Simulation summary

With r2SCAN+U, we obtain for PbLa2O4 [R-3m] a volume of 16.9 Å³ per atom.
With r2SCAN+D4, we obtain for PtBiTe [P3m1] a volume of 26.0 Å³ per atom.
With DFT (r2SCAN), we obtain for Cu<sub>22</sub>MgCa<sub>6</sub> [Fm-3m] a volume of 15.8 Å³ per atom.
With r2SCAN+rVV10, we obtain for Ag<sub>2</sub>Te (silver(I) telluride) [P1] a volume of 23.5 Å³ per atom. Experiment gives Ag2Te (P21/c) a volume of 22.58 Å³/atom (295 K, diffraction).
With r2SCAN+U, we obtain for V<sub>3</sub>La<sub>4</sub>SiO<sub>16</sub> [P-4m2] a volume of 15.1 Å³ per atom.
Calculations on alpha-Bi<sub>4</sub>Rh with r2SCAN+rVV10 yield a volume of 28.2 Å³ per atom.
Calculations on MgNaRb<sub>13</sub>Ge<sub>16</sub> [P2<sub>1</sub>/c] with HSEsol yield a volume of 36.2 Å³ per atom.
Calculations on K2Ba2MgHf2O5F6 [P4/nmm] with r2SCAN+rVV10 yield a volume of 14.5 Å³ per atom.